First-principles data

compound, space group, case, method, remark, result, measured
orthorhombic tridymite (SiO2), C2221, "(110) surface, 13.2 Å film", HSE06@PBE, -, electron affinity (EA) 4.35 eV, SiO2 (amorphous): electron affinity 0.9 eV (298 K)
K₂SeS₂, No. 36, -, DFT (PBEsol), -, V/N 26.5 Å3/atom, -
NbWS4, Cm, "sheet, 1 layer", SevenNet-l3i5 (machine-learned potential), doubtful: it includes the strain energy of another functional's geometry, formation energy from the elements -0.92 eV atom⁻¹, -
PtCu₃, No. 12, -, DFT (PBEsol), -, unit cell dimension a 8.544 angstrom; lattice parameter b 2.706 angstrom; lattice constant c 4.385 angstrom; ρ 12.95 g/cm3; average nearest-neighbor distance 2.542 angstrom; angle β between the conventional lattice vectors a and c 102.6 °, -
delta-HfN(001) slab, -, 11.3 Å film, DFT-LDA, -, work function φ 2.54 eV, HfN (Fm-3m): work function 3.7 eV
SrSi6N8, Imm2, "C substituting for N (site 1 of 3), 12.5% C", r2SCAN meta-GGA, -, net magnetic moment of the simulation cell (spin only) 1 Bohr magnetons; maximum site-projected spin moment 0.361 Bohr magnetons, -
rock salt PbSe(001) slab, No. 225, 9.1 Å film, RPBE, -, ionisation energy 4.25 eV, -
SnGe₂Te₃(010) slab, No. 8, 6.4 Å film, DFT (PBE), -, ionisation energy 4.57 eV, -
CaF2-type CoSi₂, -, "neutral Si vacancy defect (v(Si)), 24-atom cell", PW91, -, average DOS within approximately ±0.4 eV of the Fermi level 0.458 states/eV per atom, -
NbMoSe₄, No. 187, -, GFN1-xTB (tight binding), -, average DOS within approximately ±0.4 eV of the Fermi level 0.586 states/eV per atom, -
alpha-SnO, No. 129, "2D form, 1 layer", LDA (VWN), -, theoretical band gap Eg 2.94 eV, "SnO (P4/nmm): optical gap 4.2 eV (nanostructure, 1 layer, electron energy-loss onset)"
BiScSTe2, R3m, -, DFT (PBEsol), -, theoretical band gap Eg 0.28 eV, -
Li2O, Fm-3m, "Zn substituting for Li, 1 in 16", DFT (PBEsol), "doubtful: the moment doesn't fit the electron count, so bands are partly filled on this k-mesh", net magnetic moment of the simulation cell (spin only) 0.531 Bohr magnetons; maximum site-projected spin moment 0.096 Bohr magnetons, -
CuPt-type InGaAs₂(112̄0) slab, -, 10.4 Å film, r2SCAN+D4, -, ionisation energy 5.12 eV, -
ScGaN₂(112̄0) slab, No. 156, 5.0 Å film, r2SCAN meta-GGA, -, ionisation energy 4.55 eV, -
Hf₃ZrTi₂N₆, No. 2, "neutral Ti vacancy defect (v(Ti)), 24-atom cell, from the pure elements", r2SCAN meta-GGA, -, formation energy E_f 2.48 eV, -
Nb2Mo2CN3, P3m1, "neutral C-on-N antisite (site 2 of 3), 32-atom cell, from the pure elements", MACE-MPA-0 (machine-learned potential), -, formation energy E_f 0.50 eV, -
Mg₂SnSiN₄, No. 7, "neutral N vacancy defect (v(N)) (site 1 of 4), 32-atom cell", r2SCAN meta-GGA, -, maximum atomic displacement in the host lattice 0.188 angstrom, -
WMoN2, P3m1, "(11-20) surface, 4.4 Å film", DFT (PBE), -, average DOS within approximately ±0.2 eV of the Fermi level 0.418 states/eV per atom, -
HfSnS₄, No. 74, -, GLLB-SC, -, theoretical band gap Eg 1.20 eV, -
CrB-type VB(001) slab, No. 63, 4.5 Å film, r2SCAN meta-GGA, doubtful: it includes the strain energy of another functional's geometry, specific surface energy 4.02 J/m², -
AgCuI2, P3m1, "(11-20) surface, 10.8 Å film", DFT (PBEsol), -, average nearest-neighbor distance 2.587 angstrom; separation of the film's two opposite outermost atomic planes 9.430 angstrom; minimum distance between any two atoms 2.479 angstrom, -
Sn₂Si₃Ge₅C₁₀, No. 5, -, GFN1-xTB (tight binding), -, shear modulus (VRH average) 107.5 GPa; aggregate Young's modulus Y (VRH) 267.8 GPa; highest phonon frequency at q = 0 for the cell used in the calculation 760.3 cm^-1; mixing energy relative to SnSi₄C₅ and SnGe₄C₅ in the I4̄m2 structure -47.29 meV/atom; VRH Poisson's ratio 0.246; empirical Vickers hardness estimate 16.23 GPa, -
In₂PAs(112̄0) slab, No. 156, 6.3 Å film, HSE06@PBE, -, theoretical band gap Eg 1.68 eV, -